* YSc2In2N5 in R3m: SevenNet-l3i5+D3(BJ) (machine-learned potential) min. optical phonon freq. at Γ (imag. as negative) 81.96 cm⁻¹
* WC-type vanadium carbide, +2% biaxial strain in the (0001) plane, other dimensions held: DFT (PBE) calculated bandgap 0.00 eV; vs lab value: unstrained VC (NaCl type, Fm-3m): band gap = 0 eV (a metal, no gap)
* Al2CS in R3m, rhombohedral, -2% biaxial strain in the (0001) plane: DFT (PBE) low-frequency dielectric constant 11.1
* In3AlN4 in P-43m, cubic: MACE-MPA-0 (machine-learned potential) mean atomic volume 14.5 A^3/atom
* Ge3C in P3m1, trigonal, +0.8% biaxial strain in the (0001) plane: GFN1-xTB (tight binding) density of states within about 0.2 eV of the Fermi energy 0.136 states/eV per atom, E_strain 1.372 meV per atom, average in-plane stress (tensile positive) 1.410 GPa
* Mn2SeTe in R3m, on the lattice of Zn2SeTe: DFT (PBE) nearest-neighbor distance averaged over all atoms 2.535 Å, mean Mn-site bond distance (CN = 4) 2.590 Å
* CoCrS2Br2, free-standing 2D crystal: revPBE largest local spin magnetic moment μ_spin 2.762 μ_B
* CoNiBr4, free-standing 2D crystal: DFT (LDA) net magnetization 0.79 Bohr magnetons per atom
* Mo5Se6Te4 in P3m1, trigonal, on the lattice of Hf5Se6Te4: DFT (PBE) calculated bandgap 0.00 eV
* zinc silicon nitride in P3m1, trigonal, +1% biaxial strain in the (11-20) plane: HSE06@PBE calculated Eg (direct) 1.942 eV
* monoclinic zirconia, -0.75% uniaxial strain along [010]: DFT (PBEsol) E_strain 0.496 meV per atom, σ (uniaxial, tension positive) -1.726 GPa
* LiInBr2I2 in P2/m, +2% biaxial strain in the (100) plane: PET-OMAD-S+D3(BJ) (machine-learned potential) mean atomic volume 29.1 A^3/atom
* chalcopyrite CdGeAs2 in I-42d, +1.5% biaxial strain in the (001) plane, other dimensions held: DFT (r2SCAN) (remark: doubtful: differences from other cells or methods may come from unequal k-meshes, smearings or other settings; without LO-TO splitting) highest optical phonon frequency at Γ 251 cm⁻¹; vs lab value: CdGeAs2 (I-42d): highest zone-centre phonon = 274 cm⁻¹ (at room temperature, by Raman scattering, on a slice of an ingot)
* europium(II) carbonate in R3m, rhombohedral: hybrid DFT (HSE06) net magnetization 1.40 Bohr magnetons per atom
* Y2Mn2S7 in Fd-3m, cubic, spins ferromagnetic: DFT (PBEsol) net magnetization 0.55 Bohr magnetons per atom
* Li2AuSn in F-43m, cubic, at 4.5 GPa: DFT (PBEsol) mean atomic volume 15.8 A^3/atom; vs lab value: Li2AuSn (F-43m) at ambient pressure: volume = 16.68 Å³/atom (diffraction)